Calculated properties

According to DFT-PBE, ScB$_{2}$N$_{3}$ (100) (C2/m) (10.6 Å thick layer) has an average nearest-neighbor distance of 1.584 Å, a slab thickness between the outermost nuclei of 8.975 Å and a min. internuclear distance of 1.434 Å.
According to DFT-HSE06, ZnHgTe$_{2}$ (P$\bar{4}$m2) has a calculated band gap of 0.9 eV.
According to DFT (LDA), diamond-cubic Ge (001) (7.1 Å film with H-terminated surfaces) has a calculated band gap of 1.5 eV.
According to MACE-MPA-0 (machine-learned potential), CdZn3O4 (Cm) has a lowest optical phonon frequency at Γ (imaginary shown as negative) of 63.01 cm⁻¹.
According to DFT-PBEsol, Al$_{2}$AsP (Cm) (remark: doubtful) has a conduction-band effective mass of 0.38 m_e.
At the HSE06@PBE level, a (110) film of CdTe (about 9 Å thick, with Se for the outermost Te) shows a calculated min. direct gap of 1.844 eV.
According to DFT-PBE, a film with its surfaces parallel to the (0001) planes of Ru (about 13 Å thick, with platinum in place of the outermost ruthenium) has a work function Φ of 5.5 eV.
According to DFT (LDA), the (010) surface of orthorhombic Ag2SO4 (Fddd) (11.3 Å film) has a CBM depth below vacuum of 5.1 eV.
According to PBEsol0, wurtzite H$_{4}$NF has a calculated largest gap near E$_{F}$ of 8.861 eV and a calculated ε(lowest unoccupied) − ε(highest occupied) of 8.861 eV.
According to PBE+D3(BJ), GaAlCl$_{6}$ (C2) has an average interlayer distance d of 5.870 Å.
According to HSE06@PBE, GaBP$_{2}$ (R3m) has a calculated largest gap near E$_{F}$ of 1.184 eV and a calculated ε(lowest unoccupied) − ε(highest occupied) of 1.184 eV.
At the DFT-PBEsol level, a 2D sheet of PtSnSe$_{4}$ shows an IP of 5.5 eV.
According to DFT-PBEsol, zinc-blende AlSb (110) (6.5 Å thick layer) has a surface formation energy of 0.7 J m⁻².
At the DFT-PBE level, a film with its surfaces parallel to the (001) planes of AgBaO$_{2}$ (ca. 9 Å thick, in the ordered crystal's own setting) shows an a-axis length of 3.906 Å, a lattice parameter b of 17.46 Å, an average nearest-neighbor distance of 2.209 Å and an out-of-plane distance between the outermost atoms of 6.896 Å.
At the DFT-PBEsol level, ZnMgO$_{2}$ (11$\bar{2}$0) (R$\bar{3}$m) (4.5 Å thick layer) shows an IP of 4.3 eV.
According to DFT-PBE, defect chalcopyrite Ga$_{2}$CdSe$_{4}$ (I$\bar{4}$) has a B$_{0}$ of 32 GPa. Measurements on Ga2CdSe4 (I-4) find a bulk modulus of 41.5 GPa (experimental value quoted from Grzechnik et al.).
According to DFT-PBE, diamond cubic Si (111) (Fd$\bar{3}$m) (15.7 Å film with H-terminated surfaces) has an IP of 4.8 eV.
According to HSE06@PBE, a film with its surfaces parallel to the (11$\bar{2}$0) planes of ZnCdS$_{2}$ (ca. 8 Å thick, in the ordered crystal's own setting, outermost S sites occupied by O) has a calculated band gap of 3.0 eV.
At the DFT-PBE level, the (010) surface of HfZrCN (P21/m) (6.5 Å film) (remark: doubtful: it includes the strain energy of another functional's geometry) shows a surface formation energy of 3.2 J m⁻².
At the HSE06+D3(BJ) level, pyrargyrite (Ag3SbS3) (R3c) shows a calculated largest gap near E$_{F}$ of 1.727 eV and a calculated ε(lowest unoccupied) − ε(highest occupied) of 1.727 eV. Experimentally, it has a band gap of 1.9 eV (approximate).
At the DFT-PBE level, the (100) surface of ZrTi2O (Cmmm) (7.0 Å film) shows an average nearest-neighbor distance of 2.144 Å, a slab thickness between the outermost nuclei of 4.932 Å and a min. internuclear distance of 2.069 Å.
According to DFT-PBEsol, Cd$_{2}$Th (11$\bar{2}$0) (P6/mmm) (7.5 Å thick layer) has a work function Φ of 4.0 eV.
According to DFT-PBEsol, the (010) surface of Ca2In (Pnma) (8.0 Å film) has a surface formation energy of 0.7 J m⁻².
At the DFT-PBEsol level, a Ga substitutional on Al in Al$_{2}$CoIr (P4/mmm) (Ga doping level: 25%) (remark: doubtful: the average over energy may be far from the value at the Fermi level itself, and can even change the other way) shows a density of states within about 0.4 eV of the Fermi energy of 0.343 states/eV per atom.